## wurtzite GaN [P63mc]
GGA-PBE results
volume per atom: 11.8 Å3/atom
measured: volume = 11.52 Å³/atom (diffraction)

## ilmenite cadmium metastannate, -1% biaxial strain in the (0001) plane
GGA-PBEsol results
remark: doubtful
directionally averaged hole effective mass (harmonic mean): 2.292 m_0

## InGaAlSb3 [Imm2], +4.5% shear strain between [010] and [100]
GGA-PBEsol results
lowest Γ-point phonon frequency excluding acoustic modes (imaginary reported as negative): 40.70 cm-1

## cuprite cuprous oxide, +2.4% biaxial strain in the (110) plane, other dimensions held
r²SCAN results
calculated minimum direct energy gap: 0.637 eV
measured: unstrained Cu2O (Pn-3m): band gap = 2.0 eV (0 K)

## aluminum nitride [P63/mmc]
GGA-PBEsol results
S-wave velocity of the polycrystalline material: 6.862 km/s
Debye temperature from elastic wave velocities: 1107 K
measured: AlN (P63mc): Debye temperature = 1150 K (298 K); AlN (wurtzite, P63mc): transverse speed of sound = 6333 m/s

## GaScBN3 [P3m1]
GGA-PBE results
crystallographic density D_x: 4.286 g/cc
mean NN distance: 1.791 Å
unit-cell edge length a: 3.128 Å
lattice parameter c: 15.32 Å
mean distance d_avg of the 4 nearest atoms from the Sc site: 2.034 Å

## zirconium carbide [Fm-3m], on the lattice of TaC
GGA-PBE results
DOS within ~0.2 eV of E_F: 0.137 states/eV per atom
shear modulus (VRH average): 223.0 GPa
Hill-averaged Young's modulus: 561.0 GPa
elastic stiffness coefficient c11: 818.0 GPa
elastic stiffness coefficient c12: 169.9 GPa
elastic stiffness coefficient c44: 173.0 GPa
measured: unstrained ZrC (Fm-3m): shear modulus = 162 GPa, C11 = 470 GPa (roughly, at room temperature, from phonon dispersion curves), C12 = 100 GPa (roughly, at room temperature, from phonon dispersion curves), C44 = 160 GPa (roughly, at room temperature, from phonon dispersion curves); unstrained ZrC (cubic, Fm-3m): Young's modulus = 407 GPa (293 K, polycrystal average from single-crystal data)

## α-GeTe [R3m], at 3 GPa
r²SCAN results
remark: without LO-TO splitting
highest-frequency Γ mode without LO–TO splitting: 144 cm-1
measured: GeTe (rhombohedral ferroelectric, R3m) at ambient pressure: highest zone-centre phonon = 127 cm⁻¹ (Raman scattering)

## TiSi3C4 [P-4m2]
GFN1-xTB (tight binding) results
lowest Γ-point phonon frequency excluding acoustic modes (imaginary reported as negative): 152.1 cm-1

## titanium dioxide [I41/amd], on the lattice of HfO2
GW (G₀W₀@PBE) results
calculated minimum direct energy gap: 3.254 eV
measured: unstrained TiO2 (anatase, I41/amd): smallest direct gap = 3.98 eV (experiment quoted from earlier work)

## tungsten trioxide [Pm-3m], -2% biaxial strain in the (001) plane
AM05 results
volume per atom: 13.3 Å3/atom
measured: unstrained WO3 (P21/c): volume = 13.22 Å³/atom (diffraction)

## rock-salt CsF [Fm-3m]
GGA-PBE results
volume per atom: 28.5 Å3/atom
measured: volume = 27.11 Å³/atom (diffraction)

## InAlSb2 [R3m]
GGA-PBE results
unit-cell edge length a: 4.541 Å
lattice parameter c: 22.26 Å
crystallographic density D_x: 4.828 g/cc
mean NN distance: 2.736 Å
minimum first-shell distance around Sb: 2.688 Å
d_max from Sb to its first coordination shell: 2.866 Å

## Cd5Hg3S7Se [R3m]
GGA-PBE results
volume per atom: 26.9 Å3/atom

## MgCoO2 [P4/mmm]
PET-OMat-S (machine-learned potential) results
remark: without LO-TO splitting
highest-frequency Γ mode without LO–TO splitting: 695 cm-1

## NaLiTa2O6 [R3]
SevenNet-l3i5 (machine-learned potential) results
shear modulus (VRH average): 65.17 GPa
Hill-averaged Young's modulus: 161.7 GPa
elastic stiffness coefficient c11: 194.1 GPa
elastic stiffness coefficient c12: 45.55 GPa
elastic stiffness coefficient c13: 63.44 GPa
elastic stiffness coefficient c33: 204.2 GPa

## AuAsSSe [R3m], at 3 GPa
revPBE results
directionally averaged hole effective mass (harmonic mean): 0.538 m_0

## CoAl2 [I4/mmm]
GGA-PBE results
DOS within ~0.4 eV of E_F: 0.578 states/eV per atom

## CdIn2SiO6 [I4/m]
r²SCAN results
remark: doubtful
directionally averaged hole effective mass (harmonic mean): 1.216 m_0

## Al3InN4 [I4/mmm]
GGA-PBEsol results
remark: doubtful
electron effective mass m*: 0.33 m_0

## Au2PbSnS5 [P3m1]
rev-vdW-DF2 results
calculated band gap E_g: 0.00 eV

## TaW6Mo [R-3m], +4.5% shear strain between [0001] and [1-100]
r²SCAN results
mean NN distance: 2.731 Å
minimum first-shell distance around W: 2.728 Å
d_max from W to its first coordination shell: 2.809 Å

## Co2Al5 [P63/mmc], +2.4% biaxial strain in the (0001) plane
MEAM (force field) results
total energy per atom referenced to zero strain: 7.324 meV/atom
average in-plane normal stress (+ tensile, − compressive): 3.372 GPa

## Hg6SSe5 [R3]
Stillinger-Weber (force field) results
shear modulus (VRH average): 19.62 GPa
Hill-averaged Young's modulus: 52.50 GPa
elastic stiffness coefficient c11: 81.74 GPa
elastic stiffness coefficient c12: 42.27 GPa
elastic stiffness coefficient c13: 38.26 GPa
elastic stiffness coefficient c33: 85.70 GPa